Computed values

Calculations on PbSb2O6-type calcium metaantimonate in #162 with a search for surface states (r2SCAN) yield a theoretical reach of empty surface states into the gap of 0.00 eV, a theoretical reach of filled surface states into the gap of 0.27 eV and a theoretical part of the gap that surface states fill of 0.27 eV.
Calculations on a (0001)-oriented surface of Zr2PSe2 in #166 with the study of adsorption in HSE06+D4 (starting from r2SCAN's structures) yield an adsorption energy of H by HSE06+D4 of 0.85 eV.
Calculations on MgCdTe2 in P-4m2 with G0W0 with spin-orbit coupling yield a theoretical band gap of 2.62 eV.
Calculations on a (11-1)-oriented surface of Cu4GaAl3S8O32 in #12 with DFT-r2SCAN yield a surface energy of 0.45 J/m2.
With DFT-r2SCAN, we obtain for the (001) surface of Ba4Nb4O11 in P4/mmm a work function of 1.72 eV.
Calculations on beta-gallium oxide in #12 with DFT-HSE06 yield a theoretical band gap of 4.18 eV. When it is measured, the band gap is 4.8 eV (approximate).
With DFT-r2SCAN, we obtain for a V_O^0 center in double perovskite TaErSr2O6 (O-rich regime) a defect formation energy of 7.06 eV.
Calculations on TiRh8Ga7F48 in #148 with r2SCAN0 yield an energy of formation of -2.58 eV/atom.
Calculations on CuNdSb2 in #129 (spin-paired calculation) with r2SCAN+rVV10 yield a volume of 23.7 Å³/atom. When CuNdSb2 (P4/nmm) is measured, the volume is 23.15 Å³/atom (diffraction).
Calculations on Cu2Rh3 in #166 with DFT-r2SCAN yield an energy of formation of 0.05 eV/atom.
With DFT-r2SCAN, we obtain for the (301) surface of Zr2TaSi2 in P4/mbm a surface energy of 2.44 J/m2.
Calculations on Co5Sc2B4 in #55 with DFT-r2SCAN yield a shear modulus of 132 GPa and a Young's modulus of 328 GPa.
Calculations on Cr2VB4 in #71 with DFT-r2SCAN yield a bulk modulus of 224 GPa.
Calculations on the (001) surface of SrTb2O4 in Pnma with DFT-r2SCAN yield an adsorption energy of CO on a metal or metalloid ion of -0.43 eV.
Calculations on CaIrO3-type magnesium metagermanate with r2SCAN (on a learned potential's structures, which DFT didn't relax again where its forces were small, with any size correction from that potential's own relaxations) (remark: here with no correction for the supercell's size) yield a migration barrier for interstitial Cu along the easiest path of 0.233 eV.
Calculations on MgLuCsTe3 in #63 with DFT-r2SCAN yield an energy of formation of -1.42 eV/atom.
Calculations on Ga2Fe3Mn3 in #115 (elements: metals) with DFT-r2SCAN yield an energy of the cheapest swap of two unlike atoms of 0.15 eV.
Calculations on a (011)-oriented surface of ZrHfO in #14 with DFT-r2SCAN (remark: on (011), with the saddle 2.98 eV below the gas) yield a barrier to splitting gaseous N2 in r2SCAN of 0.00 eV.
With DFT-r2SCAN, we obtain for the (100) surface of V5Si3 in I4/mcm a surface energy of 2.72 J/m2.
Calculations on Sc4O in #64 with DFT-r2SCAN (remark: the magnetic order is undecided) yield a net moment of 0.50 μB/atom.
Calculations on Ag2Sr3 in #148 with DFT-r2SCAN yield a density of 4.44 g/cm³, an energy above competing phases of -3 meV/atom, a cohesive energy of 2.46 eV/atom and a states at Fermi level of 0.65 per eV per atom.
Calculations on Ca2P2S6 in #14 with DFT-r2SCAN yield a density of 2.50 g/cm³, an energy above competing phases of -126 meV/atom and a cohesive energy of 4.11 eV/atom.
With DFT-r2SCAN, we obtain for BaCu2SnS4 in P3121 an energy of formation of -0.97 eV/atom.
With DFT-HSE06, we obtain for BiSr3N in #221 a theoretical least direct gap of 0.92 eV and a theoretical band gap with spin-orbit coupling of 0.58 eV. Measurements on it find a band gap of 0.89 eV (powder, diffuse reflectance) and an optical gap of 0.89 eV (at an unstated temperature, by diffuse reflectance, on a powder).
Calculations on WTi7N8 in #225 with DFT-r2SCAN yield an elongation of the equilibrium shape of 1, a flatness of the equilibrium shape of 1, a mean surface energy of the equilibrium shape of 1.442 J/m² and a formation energy of a 5 nm particle of -1.579 eV per atom.
With DFT-r2SCAN, we obtain for the (101) surface of ZnRuO4 in P2/c a surface energy of 0.67 J/m2.
With DFT-r2SCAN, we obtain for a (001)-oriented surface of CdKAs in #129 an ionization energy of 1.91 eV.
Calculations on CuBaSiTe3 in #7 with DFT-r2SCAN yield a theoretical band gap of 1.76 eV. In experiments on CuBaSiTe3 (monoclinic), the band gap is 1.65 eV.
Calculations on Cs3Sb2I9 in P-3m1 with r2SCAN+rVV10 yield a volume of 45.1 Å³/atom. Experiment gives Cs3Sb2I9 (P-3m1) a volume of 45.73 Å³/atom (diffraction).
Calculations on MgAg2SiSe3S in #7 with DFT-r2SCAN yield a bulk modulus of 53 GPa.
With r2SCAN+rVV10, we obtain for RbTaCl6 in R-3 a volume of 26.8 Å³/atom.
With G0W0 from r2SCAN (with r2SCAN's spin-orbit coupling added), we obtain for BeCd4Se5 in #82 a theoretical excess of the least direct gap over the band gap by G0W0 with spin-orbit coupling of 0.00 eV.